Computed values

Calculations on rhombohedral Ag2Au4CaSn (space group R-3m, rhombohedral) with r²SCAN yield a volume of 19.6 Å³/atom.
Calculations on C6H6F4N4O8 (space group P21/c) with r²SCAN+rVV10 yield a volume of 9.8 Å³/atom. In the lab, it shows a volume of 10.50 Å³/atom (293 K, diffraction).
Calculations on tetragonal Ag2CuSnTe4 (space group I-42m, tetragonal) with r²SCAN+rVV10 yield a volume of 30.3 Å³/atom.
With r²SCAN+rVV10, we obtain for rhombohedral Bi2Se4Sr (space group R-3m, rhombohedral) a volume of 29.5 Å³/atom.
Calculations on hexagonal C2GaMn3 (space group P6_3/mmc, hexagonal) with r²SCAN yield a volume of 10.5 Å³/atom.
With r²SCAN, we obtain for orthorhombic Pd2PtZr (space group Cmcm, orthorhombic) a volume of 16.1 Å³/atom.
Calculations on monoclinic NiRuSb6 (space group C2/m, monoclinic) with r²SCAN yield a volume of 24.6 Å³/atom.
With r²SCAN, we obtain for hexagonal Au7Ca2Mg12 (space group P-6, hexagonal) a volume of 21.0 Å³/atom.
With r²SCAN+rVV10, we obtain for K6OCl4 (space group R-3c) a volume of 27.9 Å³/atom.
With r²SCAN, we obtain for orthorhombic Ca2GeNi3Sn (space group Pmma, orthorhombic) a volume of 19.1 Å³/atom.
Calculations on orthorhombic Cu3MgO4 (space group Pmm2, orthorhombic) with r²SCAN yield a volume of 10.0 Å³/atom.
With r²SCAN, we obtain for orthorhombic GaPt2Rh (space group Fmmm, orthorhombic) a volume of 14.6 Å³/atom.